Computed values

crystal & symmetry & system & method & remark & result & measured \\
\hline
orthorhombic In2LaPd & Cmcm & - & PBEsol & - & E_form -0.70 eV atom⁻¹ & - \\
hexagonal CoHfP & P-6m2 & - & MACE-MPA-0 (machine-learned potential) & - & Hill-averaged shear modulus GH 86.30 GPa; E_Hill 221.2 GPa; stiffness matrix element C11 285.0 GPa; stiffness matrix element C12 130.6 GPa; stiffness matrix element C13 113.2 GPa; stiffness matrix element C33 244.6 GPa & - \\
cubic Ca2FeO6Zr & Fm-3m & - & r2SCAN+SOC & doubtful: the run may have ended in a false, metastable or unconverged electronic or spin state & DOS near EF (about ±0.2 eV) 0.391 states/eV per atom; maximum spin magnetic moment on a single atom 1.796 μ_B; maximum magnitude of the site-projected orbital moment 0.084 μ_B & - \\
BaCa & P63/mmc & on the lattice of BaSr & r²SCAN & - & DOS near EF (about ±0.2 eV) 1.464 states/eV per atom; mean Fermi speed 2.577 10⁵ m/s; directionally averaged bare plasma frequency 2.294 eV; ħω_p,ab 2.525 eV; unscreened plasma frequency along c 1.742 eV; ⟨ρλ⟩ (orientational average) 30.51 10⁻¹⁶ Ω m² & - \\
monoclinic Br3Rh & C2/m & external pressure of 4 GPa & HSEsol & - & theoretical electronic band gap 2.36 eV & - \\
TiGeO4 & Cmmm & at 5 GPa & r²SCAN & - & lowest zone-center optical phonon frequency (negative if imaginary) 140.0 cm⁻¹ & - \\
CuAgCdSnS4 & I-4 & - & PET-MAD-S 1.6 (machine-learned potential) & - & stiffness matrix element C44 25.42 GPa; VRH Poisson's ratio 0.373; polycrystalline P-wave velocity 4.176 km/s; polycrystalline transverse sound velocity 1.880 km/s; elastic Debye temperature θD 222.6 K & - \\
orthorhombic HfO2 & Pmn21 & shear strain of +3.38% between the [100] and [010] directions & r2SCAN+D3(BJ)-ATM & without LO-TO splitting & highest phonon wavenumber at q = 0 (without LO–TO splitting) 697 cm⁻¹ & unstrained HfO2 (P21/c): highest zone-centre phonon 773 cm⁻¹ (Raman scattering) \\
cubic AlCu2Ti & Fm-3m & uniaxial [110] strain of +1.5% & HSE06 & - & theoretical electronic band gap 0.00 eV & - \\
Cu2NiSn & P4/mmm & - & HSE06 & - & DOS near EF (about ±0.2 eV) 0.295 states/eV per atom; mean Fermi speed 10.21 10⁵ m/s & - \\
tetragonal Cu2PtZn3 & P4/mmm & - & PET-MAD-S 1.6 (machine-learned potential) & - & mean atomic volume 13.1 Å³/atom & - \\
tetragonal At2Zn & P42/nmc & - & rVV10 & - & mean atomic volume 39.6 Å³/atom & - \\